Simulation summary

When Si3CGe2 [No. 156] is calculated with PET-OMat-S (machine-learned potential), the mean atomic volume is 18 Å³ per atom.
We ran PBEsol on the Au2In3Sn(11-20) surface [No. 160] (7.0 Å slab) and found that its mean nearest-neighbour distance is 2.803 angstrom, its film thickness (nucleus to nucleus) is 4.933 angstrom and its smallest interatomic separation is 2.746 angstrom.
When ordered In0.4Ga0.6P [No. 160] is calculated with PBEsol, the lattice parameter a is 3.967 angstrom and the cell length c is 48.83 angstrom.
When a nanosheet of 3R-molybdenum diselenide (number of layers: 1) is calculated with r2SCAN+rVV10, the electron affinity (EA) is 3.9 eV.
When a sheet of MoSSe [P-3m1] (4 layers) is calculated with r2SCAN+rVV10, the valence band maximum below the vacuum level is 5.5 eV.
When neutral Ga_Al in Ga3AlP2As2 [No. 160] (supercell size: 32 atoms, reference: pure elements) is calculated with MACE-MPA-0 (machine-learned potential), the defect formation energy is 0.2 eV.
When the (11-20) surface of Zn2SSe [R3m] (7.9 Å film) is calculated with r2SCAN, the valence band maximum below the vacuum level is 6.2 eV.
We ran SevenNet-0 (machine-learned potential) on WGeSi [No. 107] and found that its mean atomic volume is 15 Å³ per atom.
When rutile VO2 [P42/mnm] is calculated with PBEsol, the mean atomic volume is 10 Å³ per atom. Experiment gives VO2 (P42/mnm) a volume of 9.77 Å³/atom (diffraction).
We ran PBEsol on the ordered Hf0.5Zr0.5Se2(11-20) surface [No. 166] (9.9 Å slab) and found that its near-Fermi-level density of states (DOS, window half-width ≈ 0.2 eV) is 0.195 states/eV per atom.
We ran PBE on Si2CGe [No. 31] and found that its mean atomic volume is 15 Å³ per atom.
We ran PBE+D3(BJ) on a nanosheet of 1T-platinum diselenide [No. 164] (2-layer stack) and found that its mean nearest-neighbour distance is 2.518 angstrom, its out-of-plane distance between the outermost atoms is 7.607 angstrom and its average spacing between neighboring layers is 4.976 angstrom.
When Pd2Pt2GeSi3 [Pm] is calculated with LDA, the near-Fermi-level density of states (DOS, window half-width ≈ 0.4 eV) is 0.257 states/eV per atom.
When P_Se (site 5 of 7) in W2Mo2SSe7 [No. 6] (site fraction 1/14) is calculated with r2SCAN+D3(BJ), the lattice parameter a is 5.692 angstrom, the b lattice parameter is 3.288 angstrom, the cell length c is 12.77 angstrom, the mean dopant-site bond length (CN = 3) is 2.390 angstrom and the volumetric strain based on volume per atom is -1.379 %.
We ran PBE on neutral V_In (site 1 of 3) in In3GaAl2P6 [No. 156] (36-atom host supercell) (remark: doubtful) and found that its M_tot per cell is 0.000 μB and its highest spin moment of any atom is 0.000 μB.
When neutral V_In in ordered In0.5Ga0.5P [No. 156] (36-atom host supercell) is calculated with r2SCAN, the average outward breathing displacement of the defect's nearest neighbours is -0.264 angstrom and the maximum host-atom displacement is 0.325 angstrom.
When NaGaF4 [Cmcm] is calculated with PET-MAD-S 1.6 (machine-learned potential), the bulk modulus is 66 GPa.
When In4Al2As5N [Cm] is calculated with PET-MAD-S 1.6 (machine-learned potential), the formation energy from the elements is -0.4 eV atom⁻¹.
When the monoclinic silver(I) telluride(010) surface (4.4 Å slab) is calculated with PBEsol, the mean nearest-neighbour distance is 2.708 angstrom, the film thickness (nucleus to nucleus) is 3.215 angstrom and the smallest interatomic separation is 2.684 angstrom.
When a neutral H interstitial in TiVI6 [P-31m] (24-atom cell) is calculated with PBE, the near-Fermi-level density of states (DOS, window half-width ≈ 0.4 eV) is 0.604 states/eV per atom, the spin polarisation near the Fermi level is 62.07 %, the M_tot per cell is 7.841 μB and the highest spin moment of any atom is 1.437 μB.
When the HfWVC3(11-20) surface [No. 156] (9.4 Å slab) is calculated with PBEsol, the calculated energy gap is 0.0 eV.
We ran r2SCAN on IrRhAl2 [No. 123] and found that its lattice parameter a is 2.984 angstrom, its cell length c is 5.977 angstrom, its calculated density is 10.89 g/cm3, its mean nearest-neighbour distance is 2.581 angstrom and its smallest interatomic separation is 2.576 angstrom.
When Cs2PtH6 [No. 225] is calculated with PBEsol, the mean atomic volume is 19 Å³ per atom.
We ran r2SCAN+D3(BJ)-ATM on SbI3Cl5F3 [No. 1] and found that its mean atomic volume is 30 Å³ per atom.